We ran r2SCAN on a (001) film of BaAgO2 (about 9 Å thick (on the ordered crystal's own axes)) and found that its electron affinity (EA) is 3.34 eV. When KNaTaNbO6 (F-43m) is calculated with HSE06@PBE, the calculated energy gap is 3.63 eV. Experimentally, InP (zinc blende, F-43m) has an electron affinity of 4.38 eV (300 K). We ran HSE06@PBE on the (11-20) surface of wurtzite InP (P63mc) (8.4 Å film) and found that its electron affinity (EA) is 3.66 eV. When InGaS3 (R3c) is calculated with PET-OMAD-S (machine-learned potential), the V/N is 19.9 Å³ per atom. We ran r²SCAN+D3(BJ) on the (0001) surface plane of hcp elemental silver (9.5 Å thick film) and found that its near-Fermi-level density of states (DOS, window half-width ≈ 0.2 eV) is 0.282 states/eV per atom. When zinc silicon nitride (No. 160) is calculated with PET-MAD-S 1.6 (machine-learned potential), the heat of formation is -0.69 eV/atom. When the (0001) surface plane of Rh3W (No. 194) (8.8 Å thick film) is calculated with WC (remark: doubtful: it includes the strain energy of another functional's geometry), the surface energy per unit area is 2.78 J/m^2. When a neutral O vacancy (site 2 of 3) in MgTaNbO6 (P42nm) (36-atom cell, from the pure elements) is calculated with PBEsol, the formation enthalpy is 6.25 eV. We ran PBE on CGeSiSn (No. 156) and found that its near-Fermi-level density of states (DOS, window half-width ≈ 0.2 eV) is 0.066 states/eV per atom. When a neutral germanium vacancy defect (Vac(Ge)) (4-fold site) in Ge3LaRh (No. 42) (biaxial ε∥ = +1.2%, (110) plane in the ordered lattice's basis, cell size 25 atoms) is calculated with r2SCAN, the near-Fermi-level density of states (DOS, window half-width ≈ 0.4 eV) is 0.382 states/eV per atom. Experiment gives TiRu (Pm-3m) a formation enthalpy of -154 kJ/mol (by calorimetry). We ran PBEsol on B2 TiRu (Pm-3m) and found that its heat of formation is -0.74 eV/atom. When the (10-10) surface plane of AgAuSn2 (No. 164) (11.2 Å thick film) is calculated with LDA, the surface energy per unit area is 0.84 J/m^2. We ran r2SCAN on a nanosheet of Ga6S2SeTe3 (remark: doubtful: the cell and its end members may not have kept one structure) and found that its E_mix (reference: Ga2TeSe and Ga2TeS sheets of the same type) is -1.842 meV atom⁻¹. When the (010) surface plane of B2CoFe (No. 11) (9.0 Å thick film) is calculated with PBE, the surface energy per unit area is 3.03 J/m^2. When VO2 (P21/c) is measured, the work function is 4.81 eV. We ran vdW-DF on the (001) surface plane of rutile vanadium(IV) oxide (No. 136) (7.0 Å thick film) and found that its workfunction is 4.89 eV. When the (100) surface plane of SbSe3 (No. 123) (11.6 Å thick film) is calculated with PBEsol, the near-Fermi-level density of states (DOS, window half-width ≈ 0.2 eV) is 0.525 states/eV per atom. We ran PBEsol on a neutral gold antisite on the lithium site (Au(Li)) (next to 4 Ga and 4 Li) in AuGaLi2 (No. 216) (vs. pure elements, 32 atoms/cell) (remark: doubtful) and found that its formation enthalpy is 0.23 eV. When a neutral hafnium vacancy defect (Vac(Hf)) in Hf2N7Ti5 (No. 2) (28-site supercell) is calculated with r2SCAN, the near-Fermi-level density of states (DOS, window half-width ≈ 0.4 eV) is 0.347 states/eV per atom. We ran r2SCAN on a tungsten-on-titanium substitution (W(Ti)) (6-fold site) in C2SiTaTi2 (No. 187) (25% W-doped) and found that its near-Fermi-level density of states (DOS, window half-width ≈ 0.4 eV) is 0.377 states/eV per atom. When a nanosheet of ordered GaTe0.5Se0.5 (No. 8) (1L) is calculated with r²SCAN+D3(BJ), the cleaving energy is 0.26 J/m^2. We ran optB88-vdW on a neutral gallium vacancy defect (Vac(Ga)) in Ga4Mn (No. 229) (30-site supercell) and found that its near-Fermi-level density of states (DOS, window half-width ≈ 0.4 eV) is 0.309 states/eV per atom, its total spin magnetic moment of the cell is 0.000 μ_B and its maximum local spin moment is 0.913 μ_B. When an indium-on-titanium substitution (In(Ti)) in titania (No. 141) (biaxial ε∥ = +2.4% on (001), doping level 1/8) is calculated with PBEsol, the total spin magnetic moment of the cell is 1 μ_B and the maximum local spin moment is 0.066 μ_B. When a silver-on-nickel substitution (Ag(Ni)) in Ge2Hf2NiPt (No. 115) (1 in every 4 substituted) is calculated with SevenNet-0 (machine-learned potential), the ΔE_sub is 2.10 eV. When a neutral tungsten vacancy defect (Vac(W)) (site 2 of 3) in ordered W0.75Mo0.25Se2 (No. 25) (vs. pure elements, 24 atoms/cell) is calculated with PBE+D3(BJ), the formation enthalpy is 4.86 eV.